ceria (CeO<sub>2</sub>); HSEsol; theoretical VBM–CBM gap: 3.57 eV; vs experimental value: band gap 3.2 eV (fluorite, single crystal, UV-visible absorption)
Sb<sub>2</sub>Te<sub>3</sub> (Cm); r2SCAN+D3(BJ); theoretical VBM–CBM gap: 0.18 eV; vs experimental value: Sb2Te3 (tetradymite, R-3m): band gap 0.3 eV (298 K)
stannite Ag<sub>2</sub>ZnSnS<sub>4</sub>, (110)-plane biaxial strain: +1%; DFT-HSE06; lattice strain Δd/d<sub>0</sub> of the (110) planes: -0.803 %
Ba<sub>2</sub>Ir (P6<sub>3</sub>mc); PET-OMat-S (machine-learned potential) (remark: without LO-TO splitting); highest-frequency Γ mode without LO–TO splitting: 108 cm^-1
LaZnPO (R-3m); r2SCAN+D3(BJ); lowest zone-center optical phonon frequency (negative if imaginary): 73.38 cm^-1; one-third of the trace of the high-frequency dielectric tensor: 7.860; n<sub>avg</sub> (long-wavelength limit, mean over directions): 2.804
Mg<sub>3</sub>La (I4/mmm); DFT-PBEsol; atomic volume: 26.4 Å3/atom; vs experimental value: Mg3La (Fm-3m): volume 26.29 Å³/atom (diffraction)
In<sub>2</sub>Se (P-3m1); HSEsol+SOC (remark: without LO-TO splitting); highest-frequency Γ mode without LO–TO splitting: 127 cm^-1
AgCu<sub>3</sub>O<sub>2</sub> (P2); DFT-PBEsol; CBM effective mass: 0.90 mₑ
In<sub>3</sub>PAs<sub>2</sub> (Imm2); DFT-PBEsol; Debye temperature Θ<sub>D</sub> from the average sound velocity: 253.1 K
CdRbSbBr₃Cl₃ (P1), +0.8% uniaxial strain along [100]; BLYP; strain energy: 0.179 meV/atom; uniaxial stress σ (positive in tension): 0.109 GPa
ordered Cd<sub>0.75</sub>Hg<sub>0.25</sub>Se<sub>0.25</sub>Te<sub>0.75</sub> (R3m); Stillinger-Weber (force field); Hill shear modulus: 20.21 GPa; VRH-averaged elastic modulus E: 52.73 GPa; C<sub>11</sub>: 74.25 GPa; C<sub>12</sub>: 31.49 GPa; C<sub>13</sub>: 29.11 GPa; C<sub>33</sub>: 77.05 GPa
wurtzite InSb, -4.5% biaxial strain in (0001), no Poisson relaxation; PET-OMAD-S (machine-learned potential); lowest zone-center optical phonon frequency (negative if imaginary): 25.71 cm^-1
WZ InP, uniaxial strain ε = -0.8% along [11-20]; DFT-PBEsol; atomic volume: 25.3 Å3/atom; vs experimental value: unstrained InP (F-43m): volume 25.27 Å³/atom (diffraction)
Ag<sub>2</sub>Al (Cmcm); DFT-HSE06; theoretical VBM–CBM gap: 0.00 eV
Li<sub>4</sub>SrAs<sub>2</sub> (R-3m); PET-OMAD-S (machine-learned potential); atomic volume: 18.7 Å3/atom
anatase TiO<sub>2</sub> (I4<sub>1</sub>/amd); HSE06+BSE; binding energy of the lowest Q = 0 exciton: 0.329 eV; spectral position of the lowest-energy bright exciton: 3.632 eV; refractive index at 589 nm including excitonic effects: 2.560; vs experimental value: refractive index 2.554 (anatase, at 589 nm); TiO2 (I41/amd): exciton binding 0.18 eV (for the direct exciton, relative to the direct gap, at 20 K, by photoemission and ellipsometry, on an n-doped single crystal)
Sc<sub>4</sub>Ir<sub>2</sub>Cu (R-3m); DFT-r2SCAN; formation energy per atom: -0.81 eV/atom
HfTi<sub>2</sub>Ru<sub>3</sub>Al<sub>6</sub> (Imm2); DFT-r2SCAN; formation energy per atom: -0.61 eV/atom
LiBaZnF<sub>6</sub> (P312); DFT-HSE06 (remark: doubtful: the run may have ended in a false, metastable or unconverged electronic or spin state); lowest zone-center optical phonon frequency (negative if imaginary): -337.8 cm^-1
CsAg<sub>2</sub>Cl<sub>3</sub> (Immm); DFT-PBEsol; lowest zone-center optical phonon frequency (negative if imaginary): 28.85 cm^-1; one-third of the trace of the high-frequency dielectric tensor: 3.859; n<sub>avg</sub> (long-wavelength limit, mean over directions): 1.964
ScV2Al4 (I4/mmm); MS2; near-Fermi-level density of states (DOS, window half-width ≈ 0.2 eV): 0.479 states/eV per atom
FrInO<sub>2</sub> (I-42d), uniaxial strain ε = +1% along [100]; DD-r2SCANH; theoretical lowest direct bandgap: 4.245 eV
Zn5S2Se2Te (R3m), -1.5% biaxial strain in the (10-10) plane; Stillinger-Weber (force field); strain energy: 4.689 meV/atom; half-trace of the in-plane stress tensor (compression negative): -2.213 GPa
In<sub>2</sub>Al<sub>2</sub>NSb<sub>3</sub> (Pmm2); PET-OMat-S (machine-learned potential); incompressibility: 54 GPa
ordered Ba<sub>0.25</sub>Sr<sub>0.25</sub>Ca<sub>0.5</sub>O (Cmmm); MACE-MPA-0 (machine-learned potential); atomic volume: 17.2 Å3/atom
TlHgRhI<sub>6</sub> (P312); DFT-PBEsol (remark: without LO-TO splitting); highest-frequency Γ mode without LO–TO splitting: 205 cm^-1
TiMnAl<sub>2</sub> (P4/mmm); DFT-r2SCAN (remark: doubtful); atomic volume: 14.9 Å3/atom
Sc<sub>3</sub>Pd<sub>2</sub>Zn<sub>3</sub> (P-62m); DFT-PBEsol; C<sub>33</sub>: 123.3 GPa; C<sub>44</sub>: 40.70 GPa; polycrystalline Poisson's ratio ν (Hill average): 0.340; isotropic aggregate V<sub>P</sub>: 4.678 km/s; polycrystalline transverse sound velocity: 2.305 km/s; Debye temperature Θ<sub>D</sub> from the average sound velocity: 296.4 K
EuAgSeF (P4/nmm), uniaxial strain ε = +3% along [110]; r2SCAN+SOC; net spin moment: 1.74 Bohr magnetons per atom
CoNi3 (R-3m), +2.4% biaxial strain in the (0001) plane, other dimensions held; HISS; theoretical VBM–CBM gap: 0.00 eV
ordered W<sub>0.5</sub>Mo<sub>0.5</sub>Se<sub>1.25</sub>Te<sub>0.75</sub> (P3m1); N12-SX; theoretical VBM–CBM gap: 0.80 eV
VSe<sub>2</sub> (P6<sub>3</sub>mc), lattice parameters set to VS<sub>2</sub> values; DFT-PBEsol; near-Fermi-level density of states (DOS, window half-width ≈ 0.2 eV): 0.764 states/eV per atom